Computed values

With r²SCAN, we obtain for BaSr2AlO4F in I4/mcm (temperature: 600, carriers: electrons, doping: 19) a second-best-axis μ_n at 600 K computed with AMSET of 2 cm²/Vs, a relative contribution of polar optical phonons to electron scattering in the pure crystal at 600 K of 99 %, a Fröhlich scattering rate for electrons in the pristine material at 600 K of 579.5 per ps, an AMSET-calculated mobility at 600 K for an electron concentration of 10¹⁹ cm⁻³ of 3 cm²/Vs, a σ (AMSET, n_e = 10¹⁹ cm⁻³, T = 600 K) of 4 S/cm and an AMSET-calculated best-axis power factor (PF) at 600 K, maximized over electron concentration of 4.3 μW/(cm K²). With HSE, we obtain for VTe4 in P4/mcc a computed bandgap energy of 0.2 eV. Calculations on CdBe2Se3 in Cmc21 with r²SCAN+rVV10 yield an incompressibility of 71 GPa. Calculations on AgAlSeS in #9 with r²SCAN+rVV10 yield a LTC in the direction of easiest heat flow at 300 K from the phonon Boltzmann equation at the r2SCAN level of 0.85 W/m-K. Calculations on YAlSe3 (yttrium aluminum selenide) in #160 with a fit to the RPA's screening (on r²SCAN's bands) yield an inverse range of the dielectric screening of 1.21 Å⁻¹. In experiments on Nd3Te4 (I-43d), the volume is 29.95 Å³/atom (diffraction). Calculations on Nd3Te4 (neodymium telluride) in #220 with r²SCAN yield a cell volume per atom of 31 Å3/atom. With r²SCAN, we obtain for ErMn2Si2 (erbium manganese silicide) in #139 an incompressibility of 133 GPa. Calculations on weberite-type La3TaO7 in Cmcm with r²SCAN with the gap of HSE06, with independent particles yield a maximum principal long-wavelength index of refraction of 2.06 and a WDD single-effective-oscillator energy E_o of 9.3 eV. With HSE, we obtain for ordered Ga0.875Al0.125P in #216 a cell volume per atom of 20 Å3/atom. With r²SCAN+U+rVV10, we obtain for CuMn3Br8 (copper manganese bromide) in #12 a rigidity modulus of 12 GPa and a Young modulus of 30 GPa. Calculations on RbAg2Te2 in I4/mmm (temperature: 300, grain: 20) with Boltzmann equation in r²SCAN+rVV10 yield a r2SCAN BTE mode-averaged phonon linewidth normalized by frequency at 300 K of 10.14 %. With r²SCAN's bands with HSE06's correction to the gap (with spin-orbit coupling), we obtain for Cu2MgSiSe4 in #31 (temperature: 600, carriers: holes, doping: 19) a computed E_gap with SO coupling of 2.10 eV.